DFT results

Task: estimate the rev-vdW-DF2 result for a sheet of ZrPtS2Se2 (Pm) (1 layer) (remark: doubtful).
Answer: electron affinity 5.42 eV

Task: estimate the MACE-MPA-0 (machine-learned potential) result for CoCu3 (Pm-3m).
Answer: shear modulus (Hill average) 56.54 GPa, Young's modulus (Hill average) 149.6 GPa, highest zone-centre vibration of the computed cell 238.9 cm⁻¹, energy of mixing from Cu and Co in the Fm-3m structure 154.9 meV/atom, Poisson's ratio (Hill average) 0.323 and longitudinal speed of sound in a polycrystal 4.948 km/s

Q: What does LDA give for Sb-site Sn (next to 3 Ga and 1 In) in CuPt-ordered In0.5Ga0.5Sb (1 out of 14)?
A: The lattice constant a is 4.405 Å, the lattice constant c is 21.86 Å, the mean distance from the doped site to its 4 nearest neighbours is 2.653 Å and the change in volume per atom is -0.423 %.

Task: estimate the vdW-DF-C09 result for a neutral vacant O site (site 5 of 5) in TaNbO5 (Pm) (28-atom supercell, elemental reference states).
Answer: formation energy 6.30 eV

Q: What does PBEsol give for Cd-site Ga (site 2 of 2) in CdZn2S3 (P3m1) (1 out of 6) (remark: doubtful)?
A: The lattice constant c is 19.33 Å and the mean distance from the doped site to its 4 nearest neighbours is 2.389 Å.

Task: estimate the LDA result for the (001) face of jervisite (NaScSi2O6) (10.3 Å thick layer) (remark: doubtful: it includes the strain energy of another functional's geometry).
Answer: surface energy 1.55 J/m2

Task: estimate the PBE0@PBE result for BaNCSCl (P21/m).
Answer: computed band gap 5.93 eV

Task: estimate the r²SCAN result for rock-salt yttrium arsenide.
Answer: density of states within about 0.2 eV of the Fermi level 0.078 states/eV per atom

Q: What does PBE give for a (11-20)-oriented ordered SnSe0.5Te0.5 surface (R-3m) (4.3 Å thick layer)?
A: The computed band gap is 1.06 eV.

Q: What does rSCAN give for TaNO (C2/m) (remark: doubtful: it includes the strain energy of another functional's geometry)?
A: The formation energy is -2.18 eV/atom.

Task: estimate the PBE result for TiVO4 (Cmmm).
Answer: density of states within about 0.4 eV of the Fermi level 0.433 states/eV per atom, spin polarisation near the Fermi level 92.90 % and largest spin moment on one atom 0.953 μB

Task: estimate the PET-OMat-S (machine-learned potential) result for Se-site Bi (site 4 of 5) in a sheet of Sn3SSe5 (1 out of 15).
Answer: substitution energy 1.58 eV

Task: estimate the r2SCAN+rVV10 result for Se-site P (next to 3 Ti) in TiMoS2Se2 (P3m1) (1 out of 8).
Answer: density of states within about 0.4 eV of the Fermi level 0.199 states/eV per atom

Task: estimate the SevenNet-l3i5 (machine-learned potential) result for TiSiN2O (Cc).
Answer: lowest optical phonon at the zone centre (negative if imaginary) 130.2 cm⁻¹

Task: estimate the LDA result for a (010)-oriented tantalum pentoxide surface (Pmmn) (13.1 Å thick layer) (remark: doubtful: it includes the strain energy of another functional's geometry).
Answer: surface energy 1.06 J/m2

Q: What does PBE give for a neutral Cd-on-Mg antisite (site 1 of 3) in Mg3CdZn2O6 (Pm) (24-atom supercell)?
A: The mean outward shift of the defect site's first shell of neighbours is 0.177 Å and the largest shift of a host atom is 0.228 Å.

Experimentally, PbO2 (Pbcn) has a volume of 13.49 Å³/atom (diffraction).
Q: What does MACE-MPA-0 (machine-learned potential) give for scrutinyite (lead dioxide)?
A: The volume is 14.4 Å³/atom.

Task: estimate the PET-MAD-S 1.6 (machine-learned potential) result for GeSi4C (Cm) (remark: without LO-TO splitting).
Answer: highest zone-center phonon 725 cm-1

Q: What does r²SCAN give for Al2Ga2Sb3Bi (Pmm2)?
A: The highest zone-centre vibration of the computed cell is 323.6 cm⁻¹ and the energy of mixing from Ga4Sb3Bi and Al4Sb3Bi in the Pmm2 structure is 4.541 meV/atom.

Task: estimate the HSE06@PBE result for gold(III) oxide (Fdd2).
Answer: computed widest gap near the Fermi level 2.421 eV and computed gap between filled and empty levels 2.421 eV

Task: estimate the PBE0@PBE result for the (010) surface of SiGe (Ama2) (22.2 Å film, hydrogen-capped).
Answer: ionization potential 5.18 eV

Q: What does PBE0 give for ordered RbPbCl1.5I0.5Br (Pmm2)?
A: The computed band gap is 3.13 eV.

Q: What does PBEsol give for a (11-20)-oriented GaAl2As2Sb surface (P3m1) (8.3 Å thick layer)?
A: The electron affinity is 4.22 eV.

Task: estimate the HSE06@PBE result for the (11-20) surface of Mg2PCl (P-6m2) (11.2 Å film).
Answer: computed smallest direct gap 2.470 eV

Task: estimate the MACE-MPA-0 (machine-learned potential) result for Mg2Ag5 (C2/m).
Answer: volume 18.2 Å³/atom

As measured, CdTe (F-43m) has a formation enthalpy of -92 kJ/mol (298 K).
Q: What does r²SCAN give for wurtzite cadmium telluride (P63mc) (remark: doubtful: it includes the strain energy of another functional's geometry)?
A: The formation energy is -0.56 eV/atom.

Experiment gives In2O3 (R-3c) a volume of 12.61 Å³/atom (diffraction).
Task: estimate the PBEsol result for corundum-type indium oxide.
Answer: volume 12.7 Å³/atom

Task: estimate the PBEsol result for Zn-site Mn (site 3 of 3) in ordered Mg0.4Zn0.6O (R3m) (16.7% Mn doping).
Answer: net spin moment of the cell 4.938 μB and largest spin moment on one atom 4.291 μB

Q: What does revPBE give for CuGaOS (P3m1)?
A: The density of states within about 0.2 eV of the Fermi level is 0.309 states/eV per atom.

Task: estimate the SevenNet-l3i5 (machine-learned potential) result for Se-site I in Na3AsSe3 (P213) (1 out of 12).
Answer: substitution energy -0.14 eV

Task: estimate the revPBE result for a (11-20)-oriented MgHgZnS3 surface (P3m1) (6.0 Å thick layer).
Answer: computed smallest direct gap 2.090 eV

Task: estimate the PBE result for the (010) surface of InGaAsSb (Pmm2) (11.0 Å film).
Answer: mean distance to the nearest neighbour 2.641 Å, distance between the film's outermost nuclei 9.401 Å and shortest distance between two atoms 2.471 Å